Within DFT (PBEsol), Ru4GeSi (P-6m2) (pressure: 6 GPa) (remark: doubtful) is found to have a max. atomic spin moment m_s of 0.001 Bohr magnetons and a near-E_F spin polarization of -14.52 %. Within HSE06 hybrid DFT, CaTiO2S (P3m1) (constrained to the CaTiO2Se lattice) is found to have a calculated VBM–CBM gap of 2.14 eV. Within PET-OMat-S (machine-learned potential), BaPbZr2O6 (P4/mmm) (-1.5% uniaxial strain along [110]) is found to have an average volume per atom of 14.8 Å^3/atom. LaYTa2O8 (C2) ((100) plane strained biaxially by -1.6%) was studied in DFT (PBEsol), where its d_max from Ta to its first coordination shell equals 1.957 angstrom and its lattice strain Δd/d_0 of the (100) planes equals 1.262 %. Within DFT (PBEsol), ZrTaVSi6 (P2) (+1.5% uniaxial strain parallel to [010]) is found to have a N(E) within ~0.2 eV of E_F of 0.284 states/eV per atom. Na2TaNbO6 (Fm-3m) (pressure: 12 GPa) was studied in PET-MAD-S 1.6+D3(BJ) (machine-learned potential) (remark: without LO-TO splitting), where its maximum zone-center phonon frequency (no LO-TO splitting) equals 1038 cm⁻¹. CoNiO2 (P2/m) ((010) plane strained biaxially by -1%) was studied in DFT (PBE), where its d_max from Co to its first coordination shell equals 2.106 angstrom and its lattice strain Δd/d_0 of the (010) planes equals 1.147 %. YSc4InN6 (Amm2) was studied in MACE-MPA-0 (machine-learned potential), where its average volume per atom equals 14.3 Å^3/atom. SiWO5 (Pm) was studied in HSE06@PBE, where its calculated E_g^dir equals 4.335 eV. 2H-WSe2 was studied in GFN1-xTB (tight binding), where its single-crystal elastic constant C33 equals 77.40 GPa, its single-crystal elastic constant C44 equals 17.52 GPa and its VRH Poisson's ratio equals 0.207. When WSe2 (2H, P63/mmc) is measured, the C33 is 52.1 GPa (few layers, 300 K, Raman spectroscopy with linear chain analysis) and the C44 is 18.6 GPa (few layers, 300 K, Raman spectroscopy with linear chain analysis). Within DFT-LDA, AlAs (P63mc) (constrained to the AlP lattice) is found to have a calculated VBM–CBM gap of 1.61 eV. Measurements on unstrained AlAs (F-43m) find a band gap of 2.16 eV (approximate). Within HSE06 hybrid DFT, a two-dimensional (2D) nanosheet of Ge2Sb2S5 is found to have an ionisation energy of 5.76 eV. Hf2CH (R-3m) was studied in rVV10, where its average volume per atom equals 12.5 Å^3/atom. Within DFT-LDA, InGaN2 (P3m1) ((0001) plane strained biaxially by -0.75%) is found to have a lowest zone-center optical phonon frequency (negative if imaginary) of 105.1 cm⁻¹. Within DFT-LDA, LiGaO2 (P4/mmm) (-1.6% uniaxial strain parallel to [001]) is found to have an average volume per atom of 7.9 Å^3/atom. When unstrained LiGaO2 (Pna21) is measured, the volume is 10.75 Å³/atom (diffraction). Within DFT (PBEsol), MnSb4 (C2/m) is found to have an average volume per atom of 25.8 Å^3/atom. Cr2VAs2I2 (C2/m) (+0.8% uniaxial strain along [001]) was studied in MACE-MPA-0 (machine-learned potential), where its energy difference ΔE with respect to the unstrained lattice equals 0.154 meV atom⁻¹ and its σ (uniaxial, tension positive) equals 0.253 GPa. Within DFT-LDA, BiFe2AlO6 (R3) is found to have a hole eff. mass (directional harmonic avg.) of 1.741 mₑ and a max. atomic spin moment m_s of 3.567 Bohr magnetons. Within HSE06 hybrid DFT, a sheet of GdYBr6 is found to have an ionisation energy of 8.45 eV. CdZnW2O8 (P2) ((100) plane strained biaxially by -0.8%) was studied in DFT (PBEsol) (remark: doubtful), where its hole eff. mass (directional harmonic avg.) equals 1.053 mₑ. Within DFT (PBEsol), CdZnPb (P-6m2) (pressure: 8 GPa) is found to have a N(E) within ~0.2 eV of E_F of 0.389 states/eV per atom. InAlSb2 (R3m) was studied in PBE+D3, where its average volume per atom equals 32.7 Å^3/atom. V3O2F4 (Pmn21) (constrained to the Mn3O2F4 lattice) was studied in RPBE, where its max. atomic spin moment m_s equals 2.255 Bohr magnetons. InSbS4 (Cmmm) (pressure: 8 GPa) was studied in PBE+D3(BJ) (remark: doubtful), where its N(E) within ~0.2 eV of E_F equals 0.166 states/eV per atom. Within DFT (PBEsol), SbAs (R3m) is found to have an average volume per atom of 25.0 Å^3/atom. Experiment gives SbAs (R-3m) a volume of 25.35 Å³/atom (diffraction). BaIr2P2 (I4/mmm) was studied in r2SCAN meta-GGA, where its N(E) within ~0.2 eV of E_F equals 0.487 states/eV per atom. Within PBE+D3, InGaO3 (Cm) (+1.5% uniaxial strain parallel to [010]) is found to have a hole eff. mass (directional harmonic avg.) of 2.466 mₑ, an energy difference ΔE with respect to the unstrained lattice of 1.682 meV atom⁻¹ and a σ (uniaxial, tension positive) of 2.863 GPa. Within PET-OMAD-S (machine-learned potential), PbMg2SSe2 (P-3m1) is found to have a bulk modulus B of 61 GPa. Al3AsP2 (P3m1) was studied in PBEsol+D3(BJ), where its average volume per atom equals 20.8 Å^3/atom. K2TaNbO6 (P4mm) (+2% biaxial strain in the (001) plane, other dimensions held) was studied in DFT (PBE) (remark: doubtful), where its hole eff. mass (directional harmonic avg.) equals 1.587 mₑ and its energy difference ΔE with respect to the unstrained lattice equals 13.31 meV atom⁻¹. Within r2SCAN meta-GGA, PtPd3Ge2Si2 (Pm) ([010], [001] shear strain component = +6.75%) is found to have a ⟨d_NN⟩ of 2.435 angstrom, a d_min(Si–first shell) of 2.405 angstrom and a d_max from Si to its first coordination shell of 3.038 angstrom. SbTaF8 (P2/m) was studied in SevenNet-0+D3(BJ) (machine-learned potential), where its G_VRH equals 15.64 GPa, its Hill Young's modulus E_H equals 38.87 GPa and its VRH Poisson's ratio equals 0.242.